DFT results

MgSn3O4 (C2/m) by HSE06+D3 -> computed E_gap 1.74 eV
BaAg4Sb2 (100) (P4_2/mnm), 12.7 Å film by hybrid DFT (HSE06) -> computed E_gap 0.00 eV
MnTa2F12 (P-1), 2D sheet, 1 layer by HSEsol -> computed E_gap 5.43 eV
Ti3TaRu4 (P4/mmm), (110) surface, 8.7 Å film by hybrid DFT (HSE06) -> computed E_gap 0.00 eV
CaHfIr (P4/nmm) by r²SCAN+SOC -> computed E_gap 0.00 eV
niobium tetratelluride (100) (P4/mcc), 13.0 Å film by hybrid DFT (HSE06) -> computed E_gap 0.00 eV; vs experiment: bulk NbTe4 (P4/mcc): band gap = 0 eV (metallic, no gap)
InGaNAs (010) (Cm), 5.5 Å film by hybrid DFT (HSE06) -> computed E_gap 1.05 eV
palladium(II) hexafluoropalladate(IV) (P321), (10-10) surface, 15.6 Å film by hybrid DFT (HSE06) -> computed E_gap 0.00 eV
copper germanium sulphide (Fdd2) by hybrid DFT (HSE06) -> computed E_gap 1.12 eV; vs experiment: Cu2GeS3 (Cc): band gap = 1.59 eV (exciton photoluminescence)
Na3LuCl6 (R-3), (11-20) surface, 14.0 Å film by hybrid DFT (HSE06) -> computed E_gap 5.97 eV
Ti2NbGe2 (P4/mbm), (100) surface, 13.6 Å film by HSEsol -> computed E_gap 0.00 eV
TiNb2Co4Ag (C2/m) by DFT (PBEsol) -> computed E_gap 0.00 eV
W3Co2Al3 (P-62m) by hybrid DFT (HSE06) -> computed E_gap 0.00 eV
RbAlPH (11-20) (P6_3mc), 4.0 Å film by HSE03 -> computed E_gap 2.86 eV
NiCuIn4, (101) film, about 7 Å thick ({111} on the underlying cubic axes), with Au for the outermost In by HISS -> computed E_gap 0.00 eV
Sc3CoIn2 (P4/mmm), (110) surface, 9.0 Å film by DFT (PBEsol) -> computed E_gap 0.00 eV
MoVS3Se (Cm), 2D sheet, 1 layer by HSEsol -> computed E_gap 0.00 eV
NaAgC2 (P4/mmm) by PBEsol+D3(BJ) -> computed E_gap 1.14 eV
MnFe2Pt (I4/mmm) by hybrid DFT (HSE06) (remark: not the ground state) -> computed E_gap 0.00 eV
In2AlPSb2 (100) (I-4m2), 8.8 Å film by DFT (LDA) -> computed E_gap 0.74 eV
Rh3Sn (P6_3/mmc) by hybrid DFT (HSE06) -> computed E_gap 0.00 eV
In2Al2PAs3 (Cmm2) by evGW0@PBEsol -> computed E_gap 1.60 eV
MgCu2GeSe4 (100) (I-42m), 5.7 Å film by BEEF-vdW -> computed E_gap 1.89 eV
Cs2TlAs (010) (Amm2), 8.4 Å film by HLE16 -> computed E_gap 0.26 eV